SCAN run on MgPbO₂ in P4mm (remark: doubtful: it includes the strain energy of another functional's geometry) finished: formation energy from the elements = -1.9 eV/atom
r2SCAN0 run on YTaO4 in P-4m2, at 3 GPa finished: theoretical smallest direct gap = 5.424 eV [measured: YTaO4 (C2/c) at ambient pressure: band gap = 5.0 eV (transmittance)]
PET-OMAD-S (machine-learned potential) run on Pb5C4Ge in R3m, at 5 GPa finished: mean atomic volume = 19 Å3/atom
PBE run on LaScO₃ in P2₁/m finished: formation energy from the elements = -3.5 eV/atom
PBE+D3(BJ) run on TiReSe₄ in P6̄m2 finished: crystallographic density D_x = 7.521 g/cm^3, mean NN distance = 2.534 Å, lattice parameter a = 3.394 Å, c-axis lattice parameter = 12.17 Å, Ti-site bond length averaged over the 6 nearest neighbours = 2.545 Å
PBEsol run on TiAu₂ in I4/mmm, +1.6% biaxial strain in the (001) plane finished: magnetic moment per atom = 0.1 μB per atom
PBEsol run on Si₃C₂Ge in P3m1 finished: mean atomic volume = 13 Å3/atom
PBEsol run on Fe₂Co₃Ni₃ in Fmmm, -3% uniaxial strain along [010] finished: maximum first-shell bond length around iron = 2.494 Å, mean lateral strain ε_lat = 1.241 %
MACE-MPA-0 (machine-learned potential) run on Ti3Cu2Al in Pmmn finished: mean atomic volume = 15 Å3/atom
GFN1-xTB (tight binding) run on PbSi6C7 in R3m finished: orientationally averaged effective hole mass (harmonic average) = 1.562 mₑ
r2SCAN run on PtPdGeSi in Pm, +0.8% uniaxial strain along [100] finished: average DOS within approximately ±0.2 eV of the Fermi level = 0.271 states/eV per atom, energy relative to the unstrained structure = 0.423 meV atom⁻¹, tension-positive uniaxial stress = 1.218 GPa
PET-OMat-S (machine-learned potential) run on Al₂TeS in R3̄m finished: modulus of rigidity (Hill average) = 24.76 GPa, VRH Young's modulus = 64.36 GPa, elastic stiffness coefficient c11 = 91.79 GPa, elastic stiffness coefficient c12 = 39.35 GPa, elastic stiffness coefficient c13 = 38.90 GPa, elastic stiffness coefficient c33 = 68.63 GPa
SCC-DFTB (tight binding) run on 2H-Ag, -3% biaxial strain in the (0001) plane finished: mean atomic volume = 19 Å3/atom [measured: unstrained Ag (P63/mmc): volume = 17.81 Å³/atom (diffraction)]
Tersoff (force field) run on 27R-SiC in R3m, +2.4% uniaxial strain along [1-100] finished: energy relative to the unstrained structure = 8.873 meV atom⁻¹, tension-positive uniaxial stress = 11.65 GPa
r2SCAN run on Ca₂MnNbO₆ in P2₁/c finished: magnetic moment per atom = 0.4 μB per atom
PBEsol run on HfZrO₄ in P4̄m2, +0.8% biaxial strain in the (001) plane (remark: without LO-TO splitting) finished: ω_max(Γ) = 647 cm⁻¹